Fe2Mn3Pd4 [C2/m] / HSE06 hybrid DFT (remark: not the ground state) / computed band gap 0.00 eV
MgH2 [Fm-3m] / r2SCAN+D3(BJ) / volume 8.6 Å³ per atom [experiment: MgH2 (P42/mnm): volume 10.27 Å³/atom (diffraction)]
NbMoSi2C4 [P3m1], P3m1 order with 30% unlike pairs / DFT (PBEsol) / volume 11.8 Å³ per atom
Pt2Sn3 [P2_1/m], -1.5% biaxial strain in the (010) plane / r2SCAN meta-GGA / longest distance from Pt to its first shell of neighbours 3.388 Å / strain normal to the (010) plane 2.229 %
TiW6Al [R-3m] / DFT (PBEsol) / lowest optical phonon at the zone centre (negative if imaginary) 98.55 cm⁻¹
Hf3ScGe4Sb4 [P-1] / PET-OMat-S (machine-learned potential) / bulk modulus 86 GPa
half-Heusler YNiBi, +1% biaxial strain in the (001) plane / r2SCAN meta-GGA / energy relative to the unstrained cell 2.639 meV/atom / mean in-plane stress, positive in tension 1.942 GPa
ReTe2Cl12 [P-1], -1.2% uniaxial strain along [001] / r2SCAN+rVV10 / lattice constant a 6.471 Å / lattice constant b 6.903 Å / lattice constant c 10.43 Å / density 3.609 g/cm³ / mean distance to the nearest neighbour 2.344 Å / shortest distance from Re to its first shell of neighbours 2.356 Å
CdWN2 [P63/mmc], on the lattice of ZnWN2 / DFT (PBEsol) / computed band gap 0.35 eV
MgGe2 [P4_2/mnm] / rev-vdW-DF2 / density of states within about 0.2 eV of the Fermi level 0.544 states/eV per atom
Cu2SiSe3 [Cc] / MACE-MPA-0+D3(BJ) (machine-learned potential) / volume 20.3 Å³ per atom
ordered Mg0.5Zn0.5S [P-4m2] / SCAN / volume 20.9 Å³ per atom
Sc4NO3 [Pm-3m] / r2SCAN meta-GGA / volume 11.0 Å³ per atom
CrB-type NbB [Cmcm], +2.25% biaxial strain in the (001) plane / OFR2 / volume 11.7 Å³ per atom [experiment: unstrained NbB (Cmcm): volume 11.39 Å³/atom (diffraction)]
PbHgSe2 [I-42d], on the lattice of CdHgSe2 / GW (G0W0@HSE06) / computed smallest direct gap 1.751 eV
SrPd2AsP3 [Imm2], -1.6% biaxial strain in the (010) plane / HSE12s / energy relative to the unstrained cell 6.982 meV/atom / mean in-plane stress, positive in tension -3.590 GPa
MgBi4O8 [P-1] / WC / hole mass (harmonic mean over directions) 1.255 m_e
CoAg2PdIn2 [P3m1] / DFT (PBEsol) / volume 16.4 Å³ per atom
YSc2Ge4 [Immm] / r2SCAN meta-GGA (remark: without LO-TO splitting) / highest zone-center phonon frequency 260 cm⁻¹
FePt3Ni12 [P4/mmm], at 4 GPa / EAM (force field) / volume 11.1 Å³ per atom
W2PtAl3 [R-3m] / r2SCAN+SOC / volume 14.6 Å³ per atom
Na2Se5 [C2/m], +2.25% shear strain between [001] and [010] / evGW0@r2SCAN / computed band gap 1.40 eV
SrPtSb2O6 [R3] / r2SCANh / computed smallest direct gap 2.312 eV
NbP6O12 [R-3], -1.2% biaxial strain in the (0001) plane / r2SCAN+D3(BJ) / lattice constant a 10.02 Å / lattice constant c 9.200 Å / density 2.934 g/cm³ / mean distance to the nearest neighbour 1.633 Å / shortest distance from P to its first shell of neighbours 1.595 Å / longest distance from P to its first shell of neighbours 1.652 Å